First-principles data

Within r2SCAN, Cs3ScCl6 (Fm-3m) (on the lattice of Rb3ScCl6) (remark: doubtful) is found to have a m_e* of 1.78 m₀. Within r2SCAN, KCdSb (P4/nmm) (-3% biaxial strain in the (001) plane) (remark: doubtful: the k-mesh, or the interpolation on it, may be too coarse) is found to have a minimum optical phonon frequency ω_min at the Γ point (imaginary modes negative) of 30.75 cm-1. CdZnSeTe (I4̄m2) was studied in PBE+D3 (remark: doubtful: it includes the strain energy of another functional's geometry), where its formation energy equals -0.50 eV/atom. Within HSE06, ordered Hf₀.₅Ti₀.₅O₂ (I4₁md) (+0.75% biaxial strain in the (001) plane) is found to have a calculated band gap of 3.88 eV. Experiment gives Hf0.5Ti0.5O2 (orthorhombic, Pbcn) an optical gap of 3.42 eV (film, annealed, indirect allowed transition, XPS Hf:Ti 0.38:0.62, optical absorption). Within PBE, MgSiN₂ (Ima2) (remark: doubtful: the gap is so narrow that the bands may be crossed or inverted) is found to have a calculated band gap of 0.03 eV. As measured, MgSiN2 (wurtzite-type superstructure, orthorhombic, Pna21) has a band gap of 5.6 eV (powder, X-ray absorption and emission spectroscopy). A freestanding sheet of BiSBr (+0.75% biaxial strain in its plane) was studied in HSEsol, where its calculated E_g^dir equals 2.336 eV. Within PBE, NbWMoSi₆ (Imm2) is found to have a density of electronic states g(E) within roughly 0.2 eV on either side of the Fermi level of 0.257 states/eV per atom. Within r2SCAN, diopside (CaMgSi₂O₆) (+1% biaxial strain in the (001) plane) is found to have a directionally averaged hole effective mass (harmonic mean) of 2.075 m₀, a strain energy per atom of 1.330 meV per atom and an average in-plane stress (tensile positive) of 2.307 GPa. ordered InP₀.₅As₀.₅ (P4̄m2) (+4.5% shear strain between [001] and [100]) was studied in PBEsol, where its average nearest-neighbor distance ⟨d_NN⟩ equals 2.565 Å, its shortest As–X distance (X in the first shell) equals 2.603 Å and its maximum first-shell As–neighbour separation r_max equals 2.641 Å. Within PET-OMat-S (machine-learned potential), Ta2Nb3N5 (P-6m2) (-0.8% biaxial strain in the (0001) plane) is found to have a strain energy per atom of 3.440 meV per atom and an average in-plane stress (tensile positive) of -6.258 GPa. Within PBE, SrMgTe₄ (P2₁/c) is found to have a mean atomic volume of 35.0 Å³ per atom. Within PET-OMat-S+D3(BJ) (machine-learned potential), ordered W₀.₅Mo₀.₅S₂ (P6̄m2) (+0.75% biaxial strain in the (0001) plane) is found to have a minimum optical phonon frequency ω_min at the Γ point (imaginary modes negative) of 25.66 cm-1. Within PBE, BaFe₂Al₉ (P6/mmm) (-1% biaxial strain in the (0001) plane) is found to have an a-axis length of 7.924 Å, a unit cell dimension c of 3.971 Å, a mass density of 3.782 g cm⁻³, an average nearest-neighbor distance ⟨d_NN⟩ of 2.528 Å, a shortest Fe–X distance (X in the first shell) of 2.288 Å and a maximum first-shell Fe–neighbour separation r_max of 2.555 Å. In experiments on unstrained BaFe2Al9 (P6/mmm), the density is 3.64 g/cm³ (single crystal, measured density). In experiments on unstrained BaFe2Al9 (P6/mmm), a = 8.019, c = 3.935 Å (300 K, neutron powder diffraction). Within PBE, Mn₃S₄ (Fd3̄m) is found to have a density of electronic states g(E) within roughly 0.4 eV on either side of the Fermi level of 0.628 states/eV per atom, a spin polarization around the Fermi energy of 52.44 % and a largest atomic spin magnetic moment of 3.637 Bohr magnetons. Within PBE, Nd₂Co₂In (Pbam) (remark: 4f levels left out) is found to have a calculated gap between occupied and unoccupied bands at the sampled k-points (may overestimate the band gap, reported as 0 below 0.1 eV) of 0.00 eV. Within MACE-MPA-0 (machine-learned potential), MgCdNF (P3m1) (at 6 GPa) is found to have a minimum optical phonon frequency ω_min at the Γ point (imaginary modes negative) of 64.37 cm-1. Within PBE, YPb2TaO6 (P4/mmm) (on the lattice of ScPb2TaO6) is found to have an average nearest-neighbor distance ⟨d_NN⟩ of 2.152 Å and an average distance from the Y site to its 6 nearest neighbors of 2.096 Å. ordered Si₀.₅Ge₀.₅ (Pmma) (-3% biaxial strain in the (100) plane, other dimensions held) was studied in PBE, where its calculated E_g^dir equals 0.189 eV. Within PBEsol, a sheet of HfSSe is found to have a CBM depth below vacuum of 5.13 eV. Within r2SCAN, Li₂Fe₃AsO₈ (R3̄m) is found to have a largest atomic spin magnetic moment of 4.120 Bohr magnetons. ordered Hf₀.₅Ti₀.₅Ge (P2₁/m) (on the lattice of HfTiSi2) was studied in PBE+SOC, where its density of electronic states g(E) within roughly 0.2 eV on either side of the Fermi level equals 0.228 states/eV per atom. Within PBE+D3(BJ), ZnSnO3 (R32) (at 10 GPa) is found to have a calculated band gap of 1.10 eV. As measured, ZnSnO3 (R-3) at ambient pressure has an optical gap of 3.7 eV (at an unstated temperature, by optical absorption). Within PBE, Ti5SiN8 (F-43m) (+2% biaxial strain in the (001) plane, other dimensions held) is found to have a m_e* of 0.28 m₀. SrPdZnGe₂ (I4̄m2) (-1.5% uniaxial strain along [100]) was studied in PBE, where its unit cell dimension c equals 10.80 Å, its mass density equals 6.644 g cm⁻³, its average nearest-neighbor distance ⟨d_NN⟩ equals 2.718 Å, its shortest Zn–X distance (X in the first shell) equals 2.566 Å, its maximum first-shell Zn–neighbour separation r_max equals 2.591 Å and its average strain perpendicular to the loading direction equals 0.354 %.